Computed values

1. orthorhombic NiBaGe [Pnma]: optB88-vdW calculated E_g 0.00 eV
2. Au3Rh2Y3, (10-10) surface slab, with a thickness of about 12 Å, orientation given in the ordered crystal's own axes: BEEF-vdW calculated E_g 0.00 eV
3. monoclinic TaO2 [P2_1/c], (010) slab, 9.6 Å slab: DFT-HSE06 calculated E_g 1.43 eV [expt.: TaO2 (P42/mnm): band gap 0.3 eV (film, spectroscopic ellipsometry)]
4. triclinic ordered ZnAs1.25P0.75 [P1]: DFT-HSE06 calculated E_g 1.94 eV